Computed values

Formula	Space group	Case	Functional	Calculated VBM–CBM gap [eV]	experimental value
NaNbS₃	R3m, rhombohedral	-	PBE0@PBE	2.01	-
(112̄0)-oriented SnGeSTe surface	R3m, rhombohedral	4.2 Å film	HSE06	1.59	-
AgBa₃N	P6₃/mmc, hexagonal	-	WC	0.00	-
(001)-oriented MgZr₂O₅ surface	Cmcm, orthorhombic	5.2 Å film	PBE+rVV10L	3.43	-
(112̄0)-oriented CoSi₂ surface	P3̄m1, trigonal	5.6 Å film	LDA	0.00	-
FeSb₂	-	(010) surface slab, about 10 Å thick	PBE	0.00	-
(111)-oriented Be₃Mn surface	Pm3̄m, cubic	11.2 Å film	PBEsol	0.00	-
TiGeSi₂N₄O₂	P1, triclinic	-	LDA	2.46	-
B1 NaF	-	-	r²SCAN	7.29	band gap 11.9 eV
(0001)-oriented 4H-Ge surface	P6₃/mmc, hexagonal	20.0 Å film, hydrogen-capped	HSE06	0.63	-
scheelite ZrGeO₄	-	-	r²SCAN	4.49	-
(100)-oriented IrNiGe₂ surface	Pmn2₁, orthorhombic	3.6 Å film	PW91	0.00	-
Ga₂TeSe	R3m, rhombohedral	2D form, 2 layers	PBEsol+D3	0.90	GaTe0.5Se0.5 (alloy, monoclinic, C2/m): band gap 1.8 eV (nanostructure, photoluminescence)
TeSe₂	P1, triclinic	-	r²SCAN	0.82	-
SnGeS₂Se₂	Pm, monoclinic	2D form, 1 layer	PBE+D3(BJ)	0.40	-
Al₅PAs₃Sb	Cm, monoclinic	-	r²SCAN	1.13	-
rock-salt CsI	-	-	HSE06@PBE	4.93	CsI (phase not stated): band gap 6.2 eV (Tl-activated, approximate)
NaLiS	F4̄3m, cubic	-	HSE06	4.11	-
(010)-oriented RuPdGe₂ surface	Pmn2₁, orthorhombic	17.4 Å film	PBE	0.00	-
(100)-oriented InGaAl₂N₄ surface	I4̄, tetragonal	9.2 Å film	PBE	0.48	-
Ba2PCl	R-3m	(11-20) surface, 9.2 Å film	HSE06@PBE	1.83	-
Sn₂S₃Se	Pm, monoclinic	2D form, 1 layer	LDA	0.93	-
Sb2S3	R-3m	sheet, 1 layer	PBE+D3	0.76	bulk Sb2S3 (orthorhombic, Pnma): band gap 1.72 eV (298 K, direct)
Mg₂Y₄Ge₃Sb	Amm2, orthorhombic	-	r2SCAN+rVV10	0.00	-